Computed values

With PBE+D3(BJ), we obtain for a free-standing 2D crystal of 6R-TaS2 in R3m (4L) (remark: doubtful) a vacuum work function of 5.9 eV. In experiments on TaS2 (P63/mmc), the work function is 5.6 eV.